{"compound": "TiTaGe2Si2", "space_group": "F222", "method": "HSE06", "ΔH_f [eV atom⁻¹]": -0.43}
{"compound": "C26H10F2N4S2", "space_group": "P-1", "method": "r2SCAN+D3(BJ)", "remark": "doubtful: the cell isn't fully relaxed", "atomic volume [Å^3/atom]": 11.0, "measured": "volume = 11.63 Å³/atom (298 K, diffraction)"}
{"compound": "Mg2LaTaO6", "space_group": "R-3", "method": "rMS-RPBEl", "median of the optical transition energies [eV]": 8.271}
{"compound": "Rh21PdPt2", "space_group": "Immm", "method": "PBEsol", "calculated energy gap [eV]": 0.00}
{"compound": "TaSn3S8", "space_group": "P-3m1", "system": "ε_biax = -1.5% in the (0001) plane", "method": "r2SCAN+D3(BJ)", "atomic volume [Å^3/atom]": 21.6}
{"compound": "ZnTe", "space_group": "P6_422", "system": "at 2 GPa", "method": "r2SCAN", "atomic volume [Å^3/atom]": 25.0, "measured": "ZnTe (F-43m) at ambient pressure: volume = 28.22 Å³/atom (diffraction)"}
{"compound": "PbS2", "space_group": "Pnma", "method": "HSE06", "calculated lowest direct band-gap energy E_dir [eV]": 1.119}
{"compound": "Br", "space_group": "Cmce", "system": "at 2 GPa", "method": "LDA", "m_e* [m0]": 0.70}
{"compound": "FeCo10Ni", "space_group": "Pmm2", "system": "at 5 GPa", "method": "PBEsol", "atomic volume [Å^3/atom]": 10.2}
{"compound": "ScNbN2", "space_group": "P-6m2", "method": "TASK", "electronic DOS in a window of about ±0.4 eV centered on the Fermi energy [states/eV per atom]": 0.167}
{"compound": "C6H6BFO2", "space_group": "P2_1/c", "system": "under biaxial strain of +2% in the (010) plane, other dimensions fixed", "method": "r2SCAN", "calculated energy gap [eV]": 4.16}
{"compound": "CoIr3Ge2", "space_group": "P-6m2", "method": "r2SCAN", "atomic volume [Å^3/atom]": 13.7}
{"compound": "CoNi3Sn2", "space_group": "P-3m1", "system": "under biaxial strain of -3.6% in the (0001) plane, other dimensions fixed", "method": "PBEsol", "electronic DOS in a window of about ±0.2 eV centered on the Fermi energy [states/eV per atom]": 0.611, "strain-induced change in total energy [meV atom⁻¹]": 54.57, "average in-plane stress (tensile positive) [GPa]": -19.77}
{"compound": "BaInSn4", "space_group": "Immm", "method": "r2SCAN+SOC", "electronic DOS in a window of about ±0.2 eV centered on the Fermi energy [states/eV per atom]": 0.355}
{"compound": "TaNbB4", "space_group": "Cmmm", "method": "HSEsol+SOC", "calculated energy gap [eV]": 0.00}
{"compound": "In4NP2As", "space_group": "P3m1", "method": "SCAN0", "calculated energy gap [eV]": 0.76}
{"compound": "ZrNbO4", "space_group": "I-4m2", "method": "SevenNet-l3i5 (machine-learned potential)", "elastic modulus C44 [GPa]": 21.51, "Poisson's ratio from the Hill-averaged bulk and shear moduli": 0.431, "longitudinal sound speed in the polycrystalline material [km s⁻¹]": 6.481, "transverse elastic wave velocity in the polycrystal [km s⁻¹]": 2.259, "Θ_D (elastic) [K]": 315.1}
{"compound": "BaSrRu2O6", "space_group": "Imm2", "system": "[001] axis strained uniaxially by -0.75%", "method": "HSE06", "total magnetic moment per atom [μB per atom]": 0.40}
{"compound": "Cd2InVAs4", "space_group": "I-4", "system": "ε_biax = -0.75% in the (001) plane", "method": "HSE06", "calculated energy gap [eV]": 0.40}
{"compound": "YScTe4", "space_group": "C2/m", "method": "mBEEF", "electronic DOS in a window of about ±0.4 eV centered on the Fermi energy [states/eV per atom]": 0.337}
{"compound": "Sn6H16O4P2", "space_group": "P-1", "method": "r2SCAN+D3(BJ)", "m_e* [m0]": 0.57}
{"compound": "RbAlS2", "space_group": "Ama2", "method": "r2SCAN", "atomic volume [Å^3/atom]": 31.7}
{"compound": "Co7Sn", "space_group": "Fm-3m", "method": "PET-OMat-S (machine-learned potential)", "ΔH_f [eV atom⁻¹]": 0.13}
{"compound": "La4PdO7", "space_group": "C2/m", "system": "[100] axis strained uniaxially by -3%", "method": "r2SCAN", "atomic volume [Å^3/atom]": 15.4, "measured": "unstrained La4PdO7 (C2/m): volume = 15.51 Å³/atom (diffraction)"}